## P-phase NaNbO3
HSE06 results
mean atomic volume: 11.9 Å^3/atom
lab value: volume = 11.92 Å³/atom (diffraction)

## Cd4As2Br3 [Pa-3]
SCAN results
mean atomic volume: 28.4 Å^3/atom
lab value: volume = 27.95 Å³/atom (150 K, diffraction)

## B2 HfRu
revTPSS results
mean atomic volume: 16.5 Å^3/atom
lab value: volume = 16.77 Å³/atom (diffraction)

## c-Zr3N4
r2SCAN+rVV10 results
mean atomic volume: 11.0 Å^3/atom
lab value: volume = 10.94 Å³/atom (diffraction)

## Nb5Ga3 [I4/mcm]
GGA-PBE results
mean atomic volume: 17.0 Å^3/atom
lab value: volume = 16.78 Å³/atom (diffraction)

## rutile MnF2 [P42/mnm]
HSEsol results
mean atomic volume: 12.8 Å^3/atom
lab value: volume = 13.10 Å³/atom (diffraction)

## BaMnO3 [P63mc]
LAK results
mean atomic volume: 14.0 Å^3/atom
lab value: BaMnO3 (P63/mmc): volume = 13.03 Å³/atom (diffraction)

## Th3Si2 [P4/mbm]
PET-MAD (a learned potential that was trained on r2SCAN), at its own relaxed structure and not DFT's results
mean atomic volume: 25.1 Å^3/atom
lab value: volume = 25.50 Å³/atom (diffraction)

## 1T-ZrSe2
GGA-PBE results
mean atomic volume: 28.7 Å^3/atom

## hcp Tb [P63/mmc]
HSE06+D3 results
mean atomic volume: 31.2 Å^3/atom
lab value: volume = 31.97 Å³/atom (diffraction)

## L21 Cu2NiSn
r²SCAN results
mean atomic volume: 13.5 Å^3/atom
lab value: volume = 13.26 Å³/atom (diffraction)

## B31 NiSi
vdW-DF3-opt2 results
mean atomic volume: 12.1 Å^3/atom
lab value: volume = 12.15 Å³/atom (diffraction)

## delta-TiH2 [Fm-3m]
revPBE results
mean atomic volume: 7.3 Å^3/atom
lab value: volume = 7.25 Å³/atom (diffraction)

## B20 OsSi
r²SCAN results
mean atomic volume: 13.5 Å^3/atom
lab value: volume = 13.22 Å³/atom (diffraction)

## YCl3 [C2/m]
revTPSS results
mean atomic volume: 39.1 Å^3/atom
lab value: volume = 31.05 Å³/atom (diffraction)

## La10OSe14 [I41/acd]
HSEsol results
mean atomic volume: 26.0 Å^3/atom
lab value: volume = 26.70 Å³/atom (293 K, diffraction)